* barium strontium fluoride BaSr2F6 (No. 164): PBE0 theoretical band gap 9.55 eV
* MgMoO4 (magnesium molybdate) (No. 216): r2SCAN+U energy of formation -2.33 eV/atom; vs expt.: MgMoO4 (C2/m): formation enthalpy -1400.1 kJ/mol (298 K)
* ZrIBr (No. 62): HSE06 theoretical least direct gap 0.92 eV
* alpha-Hg2MoO4 (C2/c): r2SCAN+U density 8.10 g/cm³, energy above competing phases -27 meV/atom
* titanium iron aluminum carbide Ti2Fe2AlC3 (No. 194): r2SCAN volume 10.4 Å³/atom
* gadolinium zinc chloride GdZnCl5 (No. 85): r2SCAN density 3.47 g/cm³, energy above competing phases 31 meV/atom, cohesive energy 3.76 eV/atom
* Sc(OH)2Br (No. 14): r2SCAN+rVV10 density 2.98 g/cm³, energy above competing phases 55 meV/atom, cohesive energy 4.72 eV/atom
* potassium niobium vanadium oxide K3Nb3V2O14 (No. 164): r2SCAN volume 15.4 Å³/atom
* Ca2Fe2O5 (Pbam): r2SCAN+U largest atomic moment 3.73 μB, magnetisation 0.00 T, lead of parallel spins over the best other order -291 meV per magnetic atom; vs expt.: Ca2Fe2O5 (Pnma): ordered moment 4.5 μB (for Fe, 4.2 K)
* sodium copper cobalt oxide NaCuCo2O4 (No. 164): r2SCAN volume 9.5 Å³/atom
* Ir-Cu compound IrCu (No. 187): r2SCAN volume 13.2 Å³/atom
* chromium cobalt boride CrCoB8 (No. 18): r2SCAN volume 7.3 Å³/atom
* rubidium rhodium fluoride Rb2RhF6 (No. 164): r2SCAN density 4.45 g/cm³, energy above competing phases -104 meV/atom, cohesive energy 3.82 eV/atom
* CrF2 (chromium difluoride) (No. 2): r2SCAN density 3.78 g/cm³, energy above competing phases 56 meV/atom, cohesive energy 4.45 eV/atom; vs expt.: CrF2 (P21/c): density 3.79 g/cm³ (298 K), cohesive energy 4.75 eV per atom (heats of formation)
* sodium thallium mercury fluoride NaTlHg2F6 (No. 146): r2SCAN+rVV10 bulk modulus 70 GPa
* CrVO4-type titanium(III) phosphate (No. 63): r2SCAN+rVV10 bulk modulus 109 GPa; vs expt.: bulk modulus 72 GPa (single crystal, room-temperature X-ray diffraction under pressure)
* cesium sodium niobium fluoride Cs2NaNbF6 (No. 225): r2SCAN largest atomic moment 1.00 μB, magnetisation 0.00 T
* rubidium calcium hafnium fluoride RbCaHfF7 (No. 63): HSE06 theoretical least direct gap 8.85 eV, density 4.38 g/cm³, energy above competing phases -16 meV/atom
* MnOF (No. 33): r2SCAN+U largest atomic moment 3.42 μB, magnetisation 1.47 T, size of the spin polarisation at Fermi level 100 %, lead of parallel spins over the best other order 13 meV per magnetic atom
* Cr2Si4O11 (R3): r2SCAN+U volume 12.9 Å³/atom
* barium palladium sulfide BaPdS2 (No. 63): HSE06 theoretical band gap 1.15 eV
* cesium yttrium aluminum fluoride Cs2YAlF6 (No. 225): r2SCAN theoretical band gap 3.59 eV
* tantalum manganese boride TaMnB (No. 63): r2SCAN theoretical band gap 0.00 eV
* NiTeSe (No. 164): a Pourbaix diagram (r2SCAN, with tabulated energies of ions and oxides) share of its atoms other than O and H that dissolve or leave as gas at pH 0 and 0 V 67 %, volume of the solids with oxygen that it turns into at pH 0 and 0 V, over its own 0.0, driving force to decompose in water at pH 0 and 0 V 0.19 eV per atom